{"compound": "SrMgAl4", "space_group": "P6/mmm", "system": "-1% uniaxial deformation along [11-20]", "method": "PET-MAD-S 1.6 (machine-learned potential)", "volume [Å³ per atom]": 22}
{"compound": "dicalcium germanate (Ca2GeO4)", "space_group": "Ama2", "method": "vdW-DF-cx", "volume [Å³ per atom]": 13, "lab value": "Ca2GeO4 (Pnma): volume = 14.46 Å³/atom (295 K, diffraction)"}
{"compound": "divanadium hydride (V2H)", "space_group": "C222", "method": "GGA-PBEsol", "volume [Å³ per atom]": 9}
{"compound": "Ga2Se2S", "space_group": "Cm", "method": "rVV10", "volume [Å³ per atom]": 23}
{"compound": "CdAlCl4", "space_group": "P-1", "method": "r²SCAN+rVV10", "volume [Å³ per atom]": 27}
{"compound": "NbRh2", "space_group": "Cmmm", "method": "r²SCAN", "volume [Å³ per atom]": 15}
{"compound": "Ni2AuCd", "space_group": "P4/mmm", "system": "-0.5% uniaxial deformation along [100]", "method": "r²SCAN+SOC", "volume [Å³ per atom]": 14}
{"compound": "Be2Cd2STe3", "space_group": "P-4m2", "method": "r²SCAN", "volume [Å³ per atom]": 26}
{"compound": "15R-ZnS", "space_group": "R3m", "system": "+1.5% biaxial strain in the (0001) plane", "method": "PET-MAD-S 1.6 (machine-learned potential)", "volume [Å³ per atom]": 20, "lab value": "unstrained ZnS (15-layer polytype, R3m): volume = 19.85 Å³/atom (diffraction)"}
{"compound": "Ta2CN", "space_group": "P3m1", "system": "(0001) plane strained biaxially by -3%", "method": "r²SCAN+rVV10", "volume [Å³ per atom]": 13}
{"compound": "IrRhPt10", "space_group": "I4/mmm", "system": "(001) plane strained biaxially by +1.5%", "method": "GGA-PBEsol", "volume [Å³ per atom]": 15}
{"compound": "PdB", "space_group": "Cmcm", "method": "r²SCAN-L", "remark": "doubtful: it relaxed to a cell whose proportions differ from the given one's by over 8%", "volume [Å³ per atom]": 11}
{"compound": "CsSrH2F", "space_group": "P4/mmm", "system": "at 1.5 GPa", "method": "GGA-PBEsol", "volume [Å³ per atom]": 21}
{"compound": "Mg3ZnO4", "space_group": "Pm-3m", "system": "-4.5% uniaxial deformation along [111]", "method": "rigid-ion Morse (force field)", "volume [Å³ per atom]": 9}
{"compound": "Mg3ZnS2Te2", "space_group": "Pmm2", "method": "OFR2", "volume [Å³ per atom]": 26}
{"compound": "zinc-blende ZnTe", "method": "r²SCAN+D3(BJ)", "volume [Å³ per atom]": 28, "lab value": "volume = 28.22 Å³/atom (diffraction)"}
{"compound": "SrCaSn2Te2S2", "space_group": "P2/m", "method": "vdW-DF2", "volume [Å³ per atom]": 33}
{"compound": "Rh2CdZn3", "space_group": "Cmmm", "method": "MS0", "volume [Å³ per atom]": 14}
{"compound": "NiCu2Pt", "space_group": "P4/mmm", "method": "r²SCAN", "volume [Å³ per atom]": 12}
{"compound": "PtAlGe", "space_group": "F-43m", "method": "r²SCAN", "volume [Å³ per atom]": 17}
{"compound": "Fr2AgScBr2Cl4", "space_group": "I4/mmm", "method": "r²SCAN+SOC", "volume [Å³ per atom]": 31}
{"compound": "Mg5TaO6", "space_group": "C2/m", "method": "MACE-MPA-0 (machine-learned potential)", "volume [Å³ per atom]": 10}
{"compound": "PdNiAs", "space_group": "P-62m", "method": "HSE12s", "volume [Å³ per atom]": 13}
{"compound": "Ta6PtAg", "space_group": "Pm-3", "method": "PET-OMAD-S (machine-learned potential)", "volume [Å³ per atom]": 17}
{"compound": "Hf2SnNbSe8", "space_group": "P3m1", "method": "r²SCAN+rVV10", "volume [Å³ per atom]": 25}
{"compound": "Sr4Ag2N", "space_group": "I4/mmm", "method": "PET-OMat-S (machine-learned potential)", "volume [Å³ per atom]": 32}
{"compound": "Ba2AgCuAl6", "space_group": "R-3m", "method": "HSE", "volume [Å³ per atom]": 24}
{"compound": "ZrRuSb", "space_group": "F-43m", "method": "HSE", "volume [Å³ per atom]": 21}
{"compound": "RbSnAs", "space_group": "P3m1", "method": "PET-MAD-S 1.6 (machine-learned potential)", "volume [Å³ per atom]": 33}
{"compound": "ZrCoCuZn", "space_group": "F-43m", "method": "rSCAN", "volume [Å³ per atom]": 15}
{"compound": "Cd3HgS4", "space_group": "Cmmm", "method": "r²SCANh+SOC", "volume [Å³ per atom]": 21}
{"compound": "In2GaAlO6", "space_group": "P-6m2", "system": "+2.4% biaxial strain in the (0001) plane", "method": "r²SCAN", "volume [Å³ per atom]": 12}